DFT results

VMoC2 (P-3m1) was studied in revPBE, where its DOS within ~0.2 eV of EF equals 0.772 states/eV per atom and its mean magnitude of the group velocity on the Fermi surface equals 2.932 10⁵ m/s. Within r²SCAN+rVV10, Co2LaB2 (I4/mmm) is found to have a DOS within ~0.2 eV of EF of 0.399 states/eV per atom, a polarization-averaged intraband plasma energy of 3.939 eV, a Drude ħω_p (ab-plane component) of 3.611 eV, a c-axis Drude plasma frequency of 4.524 eV, a direction-averaged resistivity scaling figure of merit (ρ0λ) of 14.27 10⁻¹⁶ Ω m² and a basal-plane ρλ of 16.60 10⁻¹⁶ Ω m². fcc Ir (Fm-3m) (+5.4% shear strain between [001] and [110]) was studied in RPBE, where its DOS within ~0.2 eV of EF equals 1.002 states/eV per atom, its mean magnitude of the group velocity on the Fermi surface equals 7.289 10⁵ m/s, its polarization-averaged intraband plasma energy equals 10.30 eV, its direction-averaged resistivity scaling figure of merit (ρ0λ) equals 3.751 10⁻¹⁶ Ω m², its strain energy equals 33.69 meV/atom and its tangential stress equals 12.96 GPa. In the lab, Ir (Fm-3m) shows a product of resistivity and mean free path of 3.8 10⁻¹⁶ Ω m² (film, 295 K, by Fuchs' model, Fuchs-Sondheimer fit of resistivity against thickness). Within WC, AlWC2 (P3m1) is found to have a DOS within ~0.2 eV of EF of 0.430 states/eV per atom and a mean magnitude of the group velocity on the Fermi surface of 3.240 10⁵ m/s. Within AM05, fcc calcium (Fm-3m) (biaxially strained by +2% in the (111) plane, cell otherwise fixed) is found to have a DOS within ~0.2 eV of EF of 1.310 states/eV per atom, a mean magnitude of the group velocity on the Fermi surface of 3.854 10⁵ m/s, a polarization-averaged intraband plasma energy of 4.138 eV, a c-axis Drude plasma frequency of 4.076 eV, a direction-averaged resistivity scaling figure of merit (ρ0λ) of 12.70 10⁻¹⁶ Ω m² and a basal-plane ρλ of 12.82 10⁻¹⁶ Ω m². MoP (P-6m2) (+1.5% uniaxial strain along [1-100], other dimensions held) was studied in PBEsol, where its DOS within ~0.2 eV of EF equals 0.401 states/eV per atom, its mean magnitude of the group velocity on the Fermi surface equals 6.076 10⁵ m/s, its polarization-averaged intraband plasma energy equals 5.478 eV, its direction-averaged resistivity scaling figure of merit (ρ0λ) equals 10.98 10⁻¹⁶ Ω m², its strain energy equals 3.587 meV/atom and its uniaxial stress σ (positive in tension) equals 5.278 GPa. Within PBEsol, Ti3CdC (Pm-3m) (on the lattice of Ti3AlC) is found to have a DOS within ~0.2 eV of EF of 0.688 states/eV per atom. Within PBEsol, breithauptite (nickel antimonide) (P6_3/mmc) is found to have a DOS within ~0.2 eV of EF of 0.509 states/eV per atom, a mean magnitude of the group velocity on the Fermi surface of 6.076 10⁵ m/s, a polarization-averaged intraband plasma energy of 6.330 eV, a Drude ħω_p (ab-plane component) of 6.501 eV, a c-axis Drude plasma frequency of 5.973 eV and a direction-averaged resistivity scaling figure of merit (ρ0λ) of 9.807 10⁻¹⁶ Ω m². Within LDA, Tl3Ca (Pm-3m) is found to have a DOS within ~0.2 eV of EF of 0.522 states/eV per atom and a mean magnitude of the group velocity on the Fermi surface of 9.184 10⁵ m/s. NbW (Pm-3m) was studied in PBE, where its DOS within ~0.2 eV of EF equals 0.613 states/eV per atom. Within LDA, Hg2Na (Fd-3m) is found to have a DOS within ~0.2 eV of EF of 0.351 states/eV per atom. Within PBE+SOC, rock-salt scandium antimonide (under 3 GPa pressure) is found to have a DOS within ~0.2 eV of EF of 0.184 states/eV per atom and a mean magnitude of the group velocity on the Fermi surface of 7.053 10⁵ m/s.